Computed values

Experimentally, ZrAg (P4/nmm) at ambient pressure has a volume of 19.85 Å³/atom (diffraction).
Q: What does MEAM (force field) give for B11 ZrAg (space group P4/nmm) (at 3 GPa)?
A: The V/N is 19.4 Å³ per atom.

Q: What does PBEsol+D3 give for AlBNAs (space group R3m) (+2.4% biaxial strain in the (10-10) plane)?
A: The V/N is 12.7 Å³ per atom.

In the lab, BeO (P63mc) at ambient pressure shows a volume of 6.90 Å³/atom (diffraction).
Q: What does LDA give for bromellite (beryllia) (20 GPa)?
A: The V/N is 6.2 Å³ per atom.

As measured, unstrained Pt2Si (I4/mmm) has a volume of 15.49 Å³/atom (diffraction).
Q: What does vdW-DF-C09 give for tetragonal diplatinum silicide (under uniaxial strain of +0.75% in the [100] direction)?
A: The V/N is 15.6 Å³ per atom.

Measurements on K (Im-3m) find a volume of 75.62 Å³/atom (diffraction).
Task: estimate the LDA result for K (space group Im-3m).
Answer: V/N 62.4 Å³ per atom

Task: estimate the GGA-PBE result for thallium bismuth selenide (TlBiSe₂) (space group C2/m).
Answer: V/N 30.7 Å³ per atom

Q: What does RPBE give for BeZnS2 (space group P-4m2)?
A: The V/N is 17.8 Å³ per atom.

Experimentally, TiNiSi (Pnma) has a volume of 13.19 Å³/atom (diffraction).
Q: What does GGA-PBEsol give for half-Heusler TiNiSi?
A: The V/N is 14.0 Å³ per atom.

In experiments on Au (Fm-3m) at ambient pressure, the volume is 16.96 Å³/atom (diffraction).
Task: estimate the PET-OMAD-S (machine-learned potential) result for gold (Au) (space group Fm-3m) (3 GPa).
Answer: V/N 16.6 Å³ per atom

Task: estimate the PET-MAD-S 1.6 (machine-learned potential) result for Mo3 Ti1 (space group Cmmm).
Answer: V/N 15.8 Å³ per atom

Task: estimate the GGA-PBEsol result for As1 C1 Hf1 Zr1 (space group P3m1).
Answer: V/N 15.8 Å³ per atom

In the lab, PtAl2 (Fm-3m) shows a volume of 17.20 Å³/atom (diffraction).
Q: What does revPBE give for fluorite-type platinum dialuminide (space group Fm-3m)?
A: The V/N is 17.8 Å³ per atom.

Task: estimate the r²SCAN result for γ-titanium aluminide (space group P4/mmm) (4 GPa).
Answer: V/N 15.6 Å³ per atom

Experimentally, TaN (P-6m2) at ambient pressure has a volume of 10.78 Å³/atom (diffraction).
Q: What does GGA-PBE give for θ-TaN (space group P-6m2) (at 12 GPa)?
A: The V/N is 10.6 Å³ per atom.

When CaTe (Fm-3m) is measured, the volume is 31.93 Å³/atom (diffraction).
Q: What does rev-vdW-DF2 give for rock-salt CaTe (space group Fm-3m)?
A: The V/N is 32.1 Å³ per atom.

As measured, Rb2Se (Fm-3m) has a volume of 42.97 Å³/atom (diffraction).
Q: What does GGA-PBE give for antifluorite rubidium selenide?
A: The V/N is 44.4 Å³ per atom.

Task: estimate the GGA-PBEsol result for L12 scandium trialuminide (space group Pm-3m).
Answer: V/N 16.9 Å³ per atom

In experiments on AgGaO2 (Pna21), the volume is 13.59 Å³/atom (293 K, diffraction).
Task: estimate the PET-OMat-S (machine-learned potential) result for α-AgGaO2 (space group R-3m).
Answer: V/N 12.5 Å³ per atom

Task: estimate the GGA-PBEsol result for zinc-blende beryllium telluride (0.5 GPa).
Answer: V/N 21.9 Å³ per atom

Q: What does GGA-PBEsol give for Al1 Ga1 N3 Sc1 (space group P3m1)?
A: The V/N is 9.6 Å³ per atom.

Task: estimate the PET-OMAD-S+D3(BJ) (machine-learned potential) result for Cd2 Te3 Zn1 (space group I-4m2).
Answer: V/N 30.9 Å³ per atom

Experimentally, unstrained ZnS (P63mc) has a volume of 19.81 Å³/atom (diffraction).
Q: What does PET-OMat-S (machine-learned potential) give for wurtzite zinc sulphide (space group P6₃mc) (under uniaxial strain of +1% in the [0001] direction)?
A: The V/N is 20.3 Å³ per atom.

Experiment gives BAsO4 (I-4) a volume of 11.26 Å³/atom (diffraction).
Q: What does GGA-PBEsol give for cristobalite-type boron arsenate?
A: The V/N is 11.6 Å³ per atom.

As measured, unstrained NaBr (Fm-3m) has a volume of 26.65 Å³/atom (305 K, diffraction).
Q: What does r2SCAN+D3(BJ) give for rock-salt NaBr (space group Fm-3m) (-1% uniaxial strain along [001])?
A: The V/N is 25.4 Å³ per atom.